compound; symmetry; case; functional; result; measured
monoclinic LiAgO2; C2/m, #12; -; HSE06; theoretical band gap 2.13 eV; -
monoclinic AgAl2O3Br; Cm, #8; -; WC; theoretical band gap 0.59 eV; -
hexagonal-diamond Ge; -; uniaxially strained by +1.5% along [1-100]; rSCAN; volume 23.1 Å³ per atom; unstrained Ge (Fd-3m): volume 22.64 Å³/atom (298 K, diffraction)
rock salt InAs; -; +1% (001) biaxial strain; HSE06; "density of states within about 0.2 eV of the Fermi level 0.500 states/eV per atom; mean Fermi velocity 8.734 10⁵ m/s; energy relative to the unstrained cell 2.428 meV/atom; mean in-plane stress, positive in tension 1.637 GPa"; -